Compound	Symmetry	System	Method	Remark	Result	expt.
BiSb$_3$Se$_2$Te$_4$	-	2D sheet, +1% uniaxial strain along a shortest lattice vector, other dimensions held	HSE06@PBE	-	computed direct gap E$_g$,dir 1.292 eV	-
AlB2-type zirconium diboride	-	-2.4% biaxial strain in the (0001) plane	PBE	-	electronic DOS in a window of about ±0.2 eV centered on the Fermi energy 0.097 states/eV per atom; E(ε) − E(0) 21.84 meV atom⁻¹; mean in-plane normal stress in the tension-positive convention -14.35 GPa	-
GeSi2C2Sn	P3m1	-	PBEsol	-	V/N 15.3 Å3/atom	-
ordered Sc$_{0.5}$In$_{0.5}$N	R$\bar{3}$m	-	r2SCAN	-	CBM effective mass 0.74 m₀	-
Pb2CrMoO8	I-4m2	-	MACE-MPA-0 (machine-learned potential)	-	softest optical mode frequency at q = 0 (negative if unstable) 12.31 1/cm	-
Cu$_2$Ni$_2$N	P4/mmm	-	PBEsol	-	formation enthalpy 0.19 eV/atom	-
Sn$_4$IrLa$_2$	Amm2	-	PBEsol	-	lattice parameter a 4.559 angstrom; lattice parameter b 4.588 angstrom; c-axis length 17.43 angstrom; ρ$_{calc}$ 8.608 g/cm^3; mean nearest-neighbour distance 2.859 angstrom; distance from tin to the closest atom in its first coordination shell 2.560 angstrom	-
wurtzite cadmium telluride	P6$_3$mc	-	PBE	-	lattice parameter a 4.675 angstrom; c-axis length 7.666 angstrom; ρ$_{calc}$ 5.493 g/cm^3; mean nearest-neighbour distance 2.866 angstrom; distance from tellurium to the closest atom in its first coordination shell 2.866 angstrom; largest Te–ligand distance in the first coordination shell 2.871 angstrom	a = 4.57, c = 7.47 Å, density = 5.9 g/cm³ (wurtzite, 300 K)
Co$_4$La$_7$C$_9$	C2/m	-	PBE	-	net magnetic moment μ 0.00 μB per atom	-
ordered Ga$_{0.5}$Al$_{0.5}$Sb	R3m	-	MACE-MPA-0 (machine-learned potential)	-	E − E(P$\bar{4}$m2 ordering) 0.636 meV atom⁻¹	-
Ga$_5$P$_2$As$_2$Sb	I$\bar{4}$m2	-	PW91	doubtful: it includes the strain energy of another functional's geometry	formation enthalpy -0.29 eV/atom	-
Al$_7$CoW$_4$	Imm2	-	EAM (force field)	doubtful: it relaxed to a cell whose proportions differ from the given one's by over 8%; without LO-TO splitting	ω$_{max}$(Γ) 282 1/cm	-